RbPSe6 in Pca2_1, orthorhombic
functional: DFT (LDA)
cell length a: 11.529 Å
cell parameter along the b axis: 6.631 Å
c lattice constant: 10.955 Å
experimental value: a = 11.776, b = 6.858, c = 11.46 Å (293 K, diffraction, on the paper's own axes)